At the HSE06 hybrid DFT level, N10Nb5Ta in No. 8 shows a calculated band gap of 1.81 eV.
At the HSE06 hybrid DFT level, Al3Pd5 in No. 65 (at the lattice parameters of Ni5Al3) shows a calculated band gap of 0.00 eV.
At the HSE06 hybrid DFT level, WOF3 in Cmcm (+1.6% biaxial strain in the (100) plane) shows a calculated band gap of 0.00 eV.
According to SCAN+rVV10, Ba2Nb2O7 in C2/m has a calculated band gap of 4.66 eV.
According to HSEsol+SOC, Ti3In in P4/mmm has a calculated band gap of 0.00 eV.
At the optB88-vdW level, Si5Sn in No. 156 (+1.5% isotropic strain within the (0001) plane) shows a calculated band gap of 0.18 eV.
According to rVV10, B3 BeS has a calculated band gap of 3.20 eV. In the lab, it shows a band gap of 5.5 eV.
At the HSE06 hybrid DFT level, Cd7S4Se2Te in No. 8 shows a calculated band gap of 1.23 eV.
At the HSE06 hybrid DFT level, CGe2Si2 in No. 160 shows a calculated band gap of 0.00 eV.
According to vdW-DF3-opt1, Al2B2GaP5 in No. 8 (uniaxially strained by +4.5% along [010]) has a calculated band gap of 0.64 eV.
At the HSE06 hybrid DFT level, O4ScV in No. 13 shows a calculated band gap of 3.33 eV. In experiments on O4ScV (I41/amd), the optical gap is 3.49 eV (77 K, lowest band of the luminescence excitation spectrum).
According to rVV10, Pt3Se10SnZr in No. 156 (pressure: 6 GPa) has a calculated band gap of 0.00 eV.
According to HSE06 hybrid DFT, FeCuC5N6O in I4mm has a calculated band gap of 4.02 eV.
According to HISS, Ga3Ge3S2Sb3Se in No. 157 has a calculated band gap of 1.09 eV.
At the DFT-LDA level, Al2Se5 in No. 12 (uniaxially strained by -1% along [010]) shows a calculated band gap of 1.19 eV.
According to HSE06 hybrid DFT, AlLa3Tl2Y3Zn3 in No. 44 has a calculated band gap of 0.00 eV.
According to HSE06 hybrid DFT, Mo3Sb2V3 in No. 155 has a calculated band gap of 0.00 eV.
At the r2SCAN meta-GGA level, AlPSi in No. 156 (uniaxially strained by -4.5% along [0001]) shows a calculated band gap of 0.91 eV.
At the N12-SX level, H6HfK2 in No. 189 shows a calculated band gap of 4.99 eV.
According to DFT (PBEsol), Al5As6In in No. 162 (uniaxially strained by -3% along [1-100]) has a calculated band gap of 0.00 eV.
According to optPBE-vdW, Ge3Si11 in No. 160 (uniaxially strained by +1.6% along [1-100]) has a calculated band gap of 0.55 eV.
At the r2SCAN meta-GGA level, NaLaTiO4 in P4/nmm shows a calculated band gap of 2.79 eV.
According to TASK, Al5Bi3Ga2P4 in No. 160 has a calculated band gap of 0.00 eV.
According to DFT (PBEsol), O2Sr in No. 63 (uniaxially strained by +2.25% along [001]) has a calculated band gap of 2.58 eV.